## BaAgInP2(0 0 1) (No. 12), 9.1 Å film
MS-B86bl results
conduction band minimum below the vacuum level: 2.10 eV

## In2Se (No. 12), substitutional Tl impurity at the In site (Tl_{In}) (next to 4 In and 2 Se), 1 in 16
vdW-DF-C09 results
remark: doubtful: it includes the strain energy of another functional's geometry
substitutional energy: -0.04 eV

## SrPtGa (No. 187)
DFT (r2SCAN) results
calculated bandgap energy: 0.00 eV

## GeBiTe3 (No. 162), sheet, 1 layer
r²SCAN+D3(BJ) results
conduction band minimum below the vacuum level: 4.09 eV

## InAl2P3 (No. 146), substitutional Ge impurity at the Al site (Ge_{Al}) (site 1 of 2), 1 in 16
r²SCAN+rVV10 results
M_tot per cell: 1 μ_B
largest local magnetic moment (spin contribution): 0.145 μ_B

## MgLa2YO (P4/mmm), neutral La-on-Mg antisite, 40-atom cell
hybrid DFT (HSE06) results
DOS within ~0.4 eV of EF: 0.680 states/eV per atom

## AgTlI2(1 0 0) (No. 140), 8.2 Å film
DFT (r2SCAN) results
E_surf: 0.14 J/m²

## ZrTiSn(1 0 0) (No. 139), 5.9 Å film
DFT (PBEsol) results
⟨dNN⟩: 2.831 angstrom
slab thickness between the outermost nuclei: 4.241 angstrom
minimum nearest-neighbour distance: 2.718 angstrom

## stannite Cu2ZnGeSe4 (No. 121), substitutional Co impurity at the Ge site (Co_{Ge}), 1 in 4
GAM results
remark: doubtful: the moment doesn't fit the electron count, so bands are partly filled on this k-mesh
M_tot per cell: 2.775 μ_B
largest local magnetic moment (spin contribution): 2.109 μ_B

## PtCo2NiGe4 (No. 6)
DFT (r2SCAN) results
cell volume per atom: 13.9 A^3/atom

## MgV4S8 (F-43m), (001) surface, 14.6 Å film
HLE16 results
net magnetization: 0.46 μB per atom

## MgCdSTe (No. 25), neutral vacant S site (Va_{S}), 32-atom cell, from the pure elements
DFT (r2SCAN) results
formation enthalpy: 3.69 eV

## CuPS3 (No. 136), substitutional Se impurity at the S site (Se_{S}) (2-fold site), 1 in 24
hybrid DFT (HSE06) results
calculated maximum gap around the Fermi energy: 2.250 eV
calculated ε(lowest unoccupied) − ε(highest occupied): 2.250 eV
experiment: undoped CuPS3 (P42/mnm): band gap = 2.2 eV (298 K, UV-vis diffuse reflectance)

## AuCuSi (No. 216), substitutional Pt impurity at the Cu site (Pt_{Cu}), 1 in 8
AM05 results
DOS within ~0.4 eV of EF: 0.372 states/eV per atom

## Ti3HfCN3 (No. 221), substitutional Sn impurity at the Hf site (Sn_{Hf}), 1 in 4
DFT (PBEsol) results
DOS within ~0.4 eV of EF: 0.376 states/eV per atom

## NaSO4(0 0 1) (No. 2), 5.8 Å film
HISS results
conduction band minimum below the vacuum level: 1.43 eV

## GeAs2, neutral Ge on the As site (Ge_{As}) (site 4 of 4) in a sheet, 48-atom cell
hybrid DFT (HSE06) results
calculated maximum gap around the Fermi energy: 0.670 eV
calculated ε(lowest unoccupied) − ε(highest occupied): 0.656 eV
M_tot per cell: 1 μ_B
largest local magnetic moment (spin contribution): 0.269 μ_B

## ScGaO3 (No. 15)
DFT (PBEsol) results
calculated smallest direct gap: 3.578 eV

## Sc3Ag2Ga4 (No. 12)
DFT (PBEsol) results
DOS within ~0.2 eV of EF: 0.592 states/eV per atom
modulus of rigidity (Hill average): 54.25 GPa
Young's modulus E in the Hill approximation: 136.4 GPa
polycrystalline Poisson's ratio ν (Hill average): 0.257
longitudinal acoustic velocity (polycrystalline average): 5.032 km s⁻¹
polycrystalline transverse sound velocity: 2.879 km s⁻¹

## Ta3WCo8 (No. 156), neutral vacant Co site (Va_{Co}) (site 3 of 4), 36-atom cell
DFT (PBEsol) results
DOS within ~0.4 eV of EF: 1.424 states/eV per atom
near-EF spin polarization: -6.40 %
largest local magnetic moment (spin contribution): 0.596 μ_B

## ordered Ba0.5Ca0.5F (No. 166)
SevenNet-l3i5+D3(BJ) (machine-learned potential) results
remark: without LO-TO splitting
highest-frequency Γ mode without LO–TO splitting: 318 1/cm

## famatinite-type Cu3SbSe4, substitutional Ca impurity at the Sb site (Ca_{Sb}), 1 in 4
GAM results
remark: doubtful: it includes the strain energy of another functional's geometry
substitutional energy: -1.22 eV

## V2Se3 (No. 8)
PBEsol+DMFT results
max. long-lived d moment (PM state): 0.846 μ_B
maximum short-time (τ = 0) d-shell moment: 2.035 μ_B
mass enhancement m*/m: 1.754

## TiCrCo2 (No. 123), neutral Ti on the Co site (Ti_{Co}), 32-atom cell, from the pure elements
DFT (PBEsol) results
remark: doubtful
formation enthalpy: 0.93 eV